First-principles data

## Pb2BiI (R-3m)
TASK results
m_h* (harmonic average over directions): 0.090 mₑ

## Ti3Cu2In3 (P-62m), biaxially strained by -0.8% in the (0001) plane
PBEsol results
magnetization M: 0.1 μB per atom

## ordered ZnSiP1.5Sb0.5 (C2)
LDA results
calculated minimum vertical band gap: 0.832 eV

## BaVCl6 (R-3), up-up-down spin configuration
r²SCAN results
largest on-site spin moment: 1.021 μ_B
energy with respect to the calculation started from parallel spins: 3.384 meV per V atom

## YHf4Fe5 (P4/mmm)
PBEsol results
DOS near E_F (about ±0.2 eV): 0.352 states/eV per atom

## PdMn (P4/mmm)
PBEsol results
mass density: 9.609 g/cm3
mean nearest-neighbor separation: 2.671 Å
a: 2.773 Å
unit cell dimension c: 3.626 Å
average distance from the Pd site to its 12 nearest neighbors: 2.705 Å
lab value: a = 2.877, c = 3.585 Å (diffraction)

## LuBiO3 (R3c)
PBEsol results
ΔH_f: -2.4 eV/atom

## MnFePtNi5 (Amm2)
r²SCAN results
magnetization M: 1.3 μB per atom

## NiZnGe6N6 (Fm-3m)
PET-OMat-S (machine-learned potential) results
V/N: 32 A^3/atom

## P2S2Se (R-3m)
rev-vdW-DF2 results
elastic stiffness coefficient c13: 18.58 GPa
elastic stiffness coefficient c33: 43.48 GPa
elastic stiffness coefficient c44: 20.36 GPa
ν (Hill average): 0.241

## C6H2B2Cl2Se4 (P-1), (001) plane strained biaxially by -3%, remaining dimensions unchanged
HSE06+D3(BJ) results
remark: doubtful
m_h* (harmonic average over directions): 2.147 mₑ

## TaW6Mo (P4/mmm)
EAM (force field) results
Voigt–Reuss–Hill shear modulus: 139.5 GPa
Young's modulus (Voigt–Reuss–Hill average): 360.1 GPa
elastic stiffness coefficient c11: 475.6 GPa
elastic stiffness coefficient c12: 188.9 GPa
elastic stiffness coefficient c13: 196.9 GPa
elastic stiffness coefficient c33: 462.1 GPa

## TiSHCl (R3m), biaxially strained by -1.6% in the (0001) plane
r²SCAN+D3(BJ) results
conduction-band effective mass: 1.42 mₑ

## TiAgCu2 (Pmm2)
SevenNet-0 (machine-learned potential) results
Voigt–Reuss–Hill shear modulus: 23.79 GPa
Young's modulus (Voigt–Reuss–Hill average): 66.80 GPa
ν (Hill average): 0.404
aggregate compressional wave velocity V_P: 4.315 km s⁻¹
transverse acoustic velocity v_T in polycrystalline form: 1.730 km s⁻¹
Θ_D (elastic): 237.7 K

## C15 TaCo2 (Fd-3m)
PBEsol results
DOS near E_F (about ±0.2 eV): 1.400 states/eV per atom
near-E_F spin polarization: -16.27 %
Voigt–Reuss–Hill shear modulus: 139.4 GPa
Young's modulus (Voigt–Reuss–Hill average): 357.1 GPa
elastic stiffness coefficient c11: 427.6 GPa
elastic stiffness coefficient c12: 193.5 GPa

## LaZnSi2 (P21/m)
SOGGA results
DOS near E_F (about ±0.2 eV): 0.357 states/eV per atom

## Ca2FeRu3Si2P2 (Iba2)
r²SCAN results
mass density: 5.807 g/cm3
mean nearest-neighbor separation: 2.439 Å
a: 5.742 Å
b-axis lattice constant: 11.48 Å
unit cell dimension c: 9.673 Å

## Sr2BiTaO6 (Amm2), cell parameters taken from Ba2BiTaO6
rSCAN results
conduction-band effective mass: 1.10 mₑ

## TiTa4Fe5 (P4/mmm), (001) plane strained biaxially by +2.4%, remaining dimensions unchanged
r²SCAN results
remark: doubtful
magnetization M: 0.4 μB per atom

## Ba2Bi2O7 (C2/m), -2.4% biaxial strain in the (010) plane
r²SCAN results
V/N: 21 A^3/atom

## MgLaFe (C2/m), under 2 GPa pressure
r²SCAN results
DOS near E_F (about ±0.2 eV): 0.836 states/eV per atom

## Mn2MoN (R3m), biaxially strained by -1% in the (11-20) plane
HSE06 results
magnetization M: 1.3 μB per atom

## ordered Hg0.4Zn0.6Se0.6Te0.4 (R3m)
Stillinger-Weber (force field) results
bulk modulus K: 59 GPa

## CmPt2 (Fd-3m), at 12 GPa
WC results
calculated band-gap energy: 0.0 eV